Simulation summary

We ran DFT-LDA on ordered NiGe0.5Si0.5 in Pmm2, No. 25 (uniaxially strained by +2.4% along [100]) and found that its volume is 12 Å³ per atom. We ran DFT (PBEsol) on Cd2 Mg1 S4 Zn1 in P3m1, No. 156 (uniaxially strained by +1.6% along [11-20]) and found that its mean electron mass is 0.17 electron masses. When ordered Ga0.5Al0.5Sb in P-4m2, No. 115 is calculated with DFT-LDA, the bulk modulus is 56 GPa. We ran DFT-LDA on Ag2 Zn1 in I4/mmm, No. 139 and found that its volume is 15 Å³ per atom. We ran HSEsol on Lu1 O7 Si2 Y1 in C2, No. 5 and found that its calculated smallest direct gap is 6.330 eV. We ran DFT (PBEsol) on Li1 Pd1 in R-3m, No. 166 and found that its density is 6.974 g/cm³, its mean distance to the nearest neighbour is 2.612 Å, its lattice constant a is 2.737 Å, its lattice constant c is 12.48 Å and its shortest distance from Pd to another atom is 2.612 Å. We ran DFT-LDA on platinum dibismuthide (PtBi2) in P31m, No. 157 (-3% (0001) biaxial strain) (remark: doubtful) and found that its density of states within about 0.2 eV of the Fermi level is 0.341 states/eV per atom and its energy relative to the unstrained cell is 18.14 meV/atom. We ran DFT (PBE) on hexagonal PtPb (biaxially strained by +1% in the (10-10) plane, cell otherwise fixed) and found that its density of states within about 0.2 eV of the Fermi level is 0.533 states/eV per atom, its mean Fermi velocity is 7.309 10⁵ m/s, its energy relative to the unstrained cell is 2.942 meV/atom and its mean in-plane stress, positive in tension is 2.031 GPa. We ran GW (G₀W₀@PBE) on tungsten hexachloride (WCl6) in Im-3m, No. 229 and found that its calculated band gap is 3.9 eV. We ran r2SCAN+rVV10 on a two-dimensional crystal of Bi5 Sb1 Te9 (strained +1% along both in-plane axes) and found that its electron affinity is 4.5 eV. We ran LDA (VWN) on Ba4 Bi3 Na1 O1 in I4/mcm, No. 140 and found that its calculated band gap is 0.3 eV. Measurements on Mg0.5Zn0.5O (alloy, P63mc) find a band gap of 4.5 eV (film). When ordered Mg0.5Zn0.5O in P-4m2, No. 115 (biaxially strained by -2.4% in the (110) plane, cell otherwise fixed) is calculated with DFT (PBE), the calculated smallest direct gap is 2.069 eV. We ran DFT (PBEsol) on Ni3Al4 in C2/m and found that its density of states within about 0.2 eV of the Fermi level is 0.492 states/eV per atom. Experiment gives unstrained Ga (Cmce) a volume of 19.47 Å³/atom (diffraction). When gallium-I (-2.4% (001) biaxial strain) is calculated with DFT (PBEsol), the volume is 19 Å³ per atom. We ran r2SCAN+rVV10 on LaScSb2O6 in R3m and found that its mean electron mass is 0.73 electron masses. We ran LAK on Hf2MoCN2 in P3m1 (on the lattice of Ti2MoCN2) and found that its density of states within about 0.2 eV of the Fermi level is 0.287 states/eV per atom.